InCa2SbSe4 (space group Cmmm) was studied in HSE, where its theoretical bandgap energy equals 0.0 eV.
ZnCuPS4 (space group I-4) was studied in HSE, where its theoretical bandgap energy equals 3.3 eV.
BiAcTe (space group Pnma) was studied in r²SCAN, where its formation energy per atom equals -1.4 eV/atom.
Within r²SCAN, MgGe (space group P4/mmm) is found to have a cell volume per atom of 19 Å^3/atom.
CsTlI2O6 (space group R3m) was studied in r2SCAN, of the electrons alone, at long wavelengths, where its refraction index equals 1.922 and its n_max − n_min equals 0.144.
KNaTe (space group P63mc) was studied in r²SCAN, where its cell volume per atom equals 33 Å^3/atom. In experiments on KNaTe (Pnma), the volume is 33.78 Å³/atom (diffraction).
BiSrRb (space group P6_3/mmc) was studied in r2SCAN+rVV10, where its theoretical density equals 5.56 g/cm³, its energy relative to the most stable decomposition products equals 28 meV per atom and its atomisation energy per atom equals 2.63 eV/atom.
Cs2Ag2ZrTe4 (space group P42/mcm) (temperature: 300) was studied in Boltzmann equation in PET-MAD, on a structure that the potential relaxed and DFT didn't, where its mean LTC at room temperature (phonon Boltzmann equation, machine-learned force field) equals 0.58 W/mK, its lattice thermal conductivity along the most conductive direction at room temperature from the Boltzmann transport equation with a machine-learned potential equals 0.66 W/mK, its lattice thermal conductivity along the least conductive direction at room temperature (BTE, machine-learned potential) equals 0.41 W/mK, its anisotropy factor κ_lat(max)/κ_lat(min) at room temperature from the BTE with MLIP force constants equals 1.58, its Tr(κL)/3 of the isotope-pure crystal at room temperature from the phonon Boltzmann equation with an ML interatomic potential equals 0.59 W/mK and its MLIP-BTE average phonon linewidth normalized by frequency at room temperature equals 3.8 %.
GaInZnTe4 (space group I-4) was studied in at 0 K, r2SCAN+rVV10, where its maximum clamped Pockels coefficient r^S equals 5.84 pm/V, its largest n³r at constant strain equals 151.2 pm/V and its clamped (n³r/ε)_max with ε along the field equals 13.20 pm/V.
Within r²SCAN, strontium niobium oxynitride (SrNbO2N) (space group I4cm) is found to have a net spin moment of 0.0 μB per atom.
tetragonal lanthanum fluoride selenide was studied in r²SCAN, where its net spin moment equals 0.0 μB per atom.
Cu2TlS2 (space group I4/mmm) was studied in r²SCAN, where its smallest principal plasma frequency equals 1.83 eV, its largest plasma energy ħω_p along any direction equals 3.32 eV, its root-mean-square band velocity at EF equals 3.53 10⁵ m/s, its ρ × λ equals 21.3 10⁻¹⁶ Ω m², its ρλ along the best axis equals 16.3 10⁻¹⁶ Ω m² and its (ρλ)_max (worst axis) equals 54.3 10⁻¹⁶ Ω m².
Within r2SCAN+rVV10, ThBiTe (space group P4/nmm) is found to have a theoretical density of 10.13 g/cm³, an energy relative to the most stable decomposition products of -33 meV per atom, an atomisation energy per atom of 4.89 eV/atom and a total DOS at the Fermi energy of 0.481 per eV per atom.
Within r²SCAN, LuLi2ON (space group P3m1) is found to have a formation energy per atom of -1.9 eV/atom.
Within GGA-PBEsol, Pd4SiP (space group P4/mmm) is found to have a net spin moment of 0.0 μB per atom.
Within r²SCAN, layered LiCoO2 (space group R-3m) (remark: without LO-TO splitting) is found to have a highest Γ-point phonon frequency of 609 1/cm. In the lab, LiCoO2 (R-3m) shows a highest zone-centre phonon of 595 cm⁻¹ (rhombohedral layered, Raman spectroscopy).